First-principles data

| crystal | symmetry | case | functional | remark | result | measured |
|---|---|---|---|---|---|---|
| Sc4Pt2CuZn | R-3m | (11-20) surface, 6.9 Å film | HISS | - | work function 3.71 eV | - |
| CaTi2O4 | Cmcm | Fe substituting for Ti, 1 in 12 | r2SCAN | - | density of states within about 0.4 eV of the Fermi level 0.344 states/eV per atom; spin polarisation near the Fermi level -32.95 %; net spin moment of the cell 2.006 μB; largest spin moment on one atom 3.389 μB | - |
| CdTe | Pbca, No. 61 | - | rVV10 | - | calculated smallest direct gap 0.557 eV | CdTe (F-43m): band gap = 1.44 eV (298 K) |
| Y2V2O7 | C2/m | N substituting for O (site 3 of 3), 1 in 21 | r2SCAN+D3(BJ)-ATM | doubtful: the cells may differ in a second way, such as a distortion that only some of them made, so their differences needn't come from the stated change | substitution energy 3.17 eV | - |
| NaCl-type PuAs | - | - | r2SCAN | - | density of states within about 0.4 eV of the Fermi level 1.671 states/eV per atom; spin polarisation near the Fermi level 98.81 %; largest spin moment on one atom 4.798 μB | ordered moment = 0.58 μB (for Pu) |
| CuBi₂O₄ | I4/mmm, No. 139 | (100)-oriented surface, 3.9 Å thin film | HSE06 | - | calculated band gap 0.00 eV | bulk CuBi2O4 (P4/ncc): band gap = 1.7 eV |
| Ni₅Rh₄ | - | (100) film, film thickness ~8 Å, {110}-oriented with respect to the parent cubic axes, Co in place of the outermost Ni | r2SCAN | - | density of states within about 0.2 eV of the Fermi level 1.024 states/eV per atom; spin polarisation near the Fermi level -56.49 %; largest spin moment on one atom 2.221 μB | - |
| Mo₆W₃Nb | P2₁/m, No. 11 | (010)-oriented surface, 6.7 Å thin film | PBEsol | - | density of states within about 0.2 eV of the Fermi level 0.999 states/eV per atom | - |
| Li8SO3 | Pm-3m | - | AM05 | doubtful: the cell and its end members may not have kept one structure | energy of mixing from Li2S and Li2O in the Fm-3m structure 108.9 meV/atom | - |
| ScV4Ru5 | P4/mmm | (110) surface, 4.2 Å film | HISS | doubtful: it includes the strain energy of another functional's geometry | surface energy 2.46 J/m² | - |
| FeLa₂BaS₅ | I4/mcm, No. 140 | - | PBEsol+DMFT | - | largest lasting moment of a d shell in the paramagnet 3.668 μB; largest instantaneous moment of a d shell 3.725 μB | - |
| Mg₆Ba₂Ge₃ | P31m, No. 157 | neutral point defect V_Mg (10-fold site), 33-site supercell | optB86b-vdW | - | density of states within about 0.4 eV of the Fermi level 0.402 states/eV per atom | - |
| face-centered cubic Co | - | - | PBEsol | - | net spin moment of the cell 44.21 μB; largest spin moment on one atom 1.682 μB | Co (cubic close-packed (fcc), nanocrystalline, Fm-3m): ordered moment = 1.8 μB (film, 21.6 nm, for Co, 300 K, SQUID magnetometry) |
| orthorhombic NiYO₃ | - | point defect Pd_Y, site fraction 1/8 | PBEsol | - | density of states within about 0.4 eV of the Fermi level 0.355 states/eV per atom; spin polarisation near the Fermi level -4.27 %; net spin moment of the cell 5.015 μB; largest spin moment on one atom 0.958 μB | - |
| NiIr₂Sc₃ | P4/mmm, No. 123 | (101)-oriented surface, 9.0 Å thin film | PBEsol | - | work function 3.44 eV | - |
| CsGeBiBr₆ | P312, No. 149 | - | B3PW91 | - | calculated widest gap near the Fermi level 3.982 eV; calculated gap between filled and empty levels 3.982 eV | - |